{"compound": "K6Na6BiSb3", "space_group": "Cm", "method": "GGA-PBEsol", "mean distance from Bi to its 11 nearest neighbours [Å]": 3.526, "mean distance from Sb to its 11 nearest neighbours [Å]": 3.506}
{"compound": "Sc₂ZrNiCu₂AlGa₂", "space_group": "Amm2, no. 38", "method": "PET-OMat-S (machine-learned potential)", "elastic Debye temperature [K]": 372.9}
{"compound": "MgScCu₂", "space_group": "Fm3̄m, no. 225", "method": "PBEsol+SOC", "density of states within about 0.4 eV of the Fermi level [states/eV per atom]": 0.633}
{"compound": "KAuI₄", "space_group": "P2₁/c, no. 14", "method": "GGA-PBEsol", "volume [Å³/atom]": 38.1, "experiment": "volume = 38.89 Å³/atom (diffraction)"}
{"compound": "CsGaH₄", "space_group": "Pnma, no. 62", "method": "HSE", "calculated widest gap near the Fermi level [eV]": 6.162, "calculated gap between filled and empty levels [eV]": 6.162}
{"compound": "Sc₃C₂Sb", "space_group": "P6₃/mmc, no. 194", "system": "Hf incorporated on the Sc sublattice (3-fold site), substitution level 1/18", "method": "r2SCAN+D3(BJ)-ATM", "remark": "doubtful: the cells may differ in a second way, such as a distortion that only some of them made, so their differences needn't come from the stated change", "substitution energy [eV]": -1.33}
{"compound": "ZnAlPS", "space_group": "R3m, no. 160", "method": "LDA", "electron effective mass [m_e]": 0.19}
{"compound": "PtPd₃Te₈", "space_group": "C2/m, no. 12", "system": "neutral Pt-on-Pd antisite defect (site 2 of 2), cell size N_atoms = 36", "method": "GGA-PBEsol", "density of states within about 0.4 eV of the Fermi level [states/eV per atom]": 0.438}
{"compound": "Ga₇N₃Sb₄", "space_group": "R3, no. 146", "method": "HSE", "formation energy [eV/atom]": -0.04}
{"compound": "(100)-oriented Cd₂ZnTe₃ surface", "space_group": "C2, no. 5", "system": "20.2 Å thick film", "method": "HISS+SOC", "ionization potential [eV]": 5.72}
{"compound": "(001)-oriented ReAl₁₂ surface", "space_group": "Im3̄, no. 204", "system": "7.5 Å thick film", "method": "LDA", "remark": "doubtful", "work function [eV]": 3.89}
{"compound": "Hf2FeNi6", "space_group": "C2/m", "method": "PBEsol+DMFT", "largest lasting moment of a d shell in the paramagnet [μB]": 1.624, "largest instantaneous moment of a d shell [μB]": 2.218}
{"compound": "BeHg₆Te₇", "space_group": "R3, no. 146", "system": "neutral Te interstitial, 28-atom simulation cell, with respect to the elemental phases", "method": "r2SCAN+SOC", "remark": "doubtful: it includes the strain energy of another functional's geometry", "formation energy [eV]": 1.48}
{"compound": "(010)-oriented IrPTe surface", "space_group": "Pca2₁, no. 29", "system": "12.1 Å thick film", "method": "GGA-PBEsol", "ionization potential [eV]": 5.07}
{"compound": "TiSn₃O₈", "space_group": "Immm, no. 71", "method": "revTPSS", "remark": "doubtful: it includes the strain energy of another functional's geometry", "energy of mixing from SnO2 and TiO2 in the P42/mnm structure [meV/atom]": 23.07}
{"compound": "(110)-oriented Li₄IrO₄ surface", "space_group": "I4/m, no. 87", "system": "10.1 Å thick film", "method": "r2SCAN+D3(BJ)-ATM", "remark": "not the ground state", "electron affinity [eV]": 3.50}